DFT results

Q: What does PET-OMat-S (machine-learned potential) give for trigonal CrN<sub>3</sub>NbTi (P3m1)?
A: The volume per atom is 9.8 A^3/atom.

Task: estimate the SevenNet-l3i5+D3(BJ) (machine-learned potential) result for an atomically thin sheet of IInTe (ε = +3% along the shortest lattice translation, zero transverse strain).
Answer: total energy per atom referenced to zero strain 2.750 meV atom⁻¹ and 2D uniaxial stress σ (positive in tension) 0.577 N/m

Q: What does DFT (PBEsol) give for TiO (P-62m)?
A: The volume per atom is 10.1 A^3/atom.
Experimentally, TiO (Fm-3m) has a volume of 9.89 Å³/atom (diffraction).

Task: estimate the DFT (PBE) result for Heusler InMnNi<sub>2</sub>.
Answer: electronic density of states near the Fermi level (within about 0.2 eV) 0.691 states/eV per atom, mean magnitude of the group velocity on the Fermi surface 4.657 10⁵ m/s, spin polarization P close to the Fermi level -34.56 % and largest atomic spin magnetic moment 3.577 μ_B
In experiments on it, the ordered moment is 3.7 μB (for Mn, 15 K, XMCD).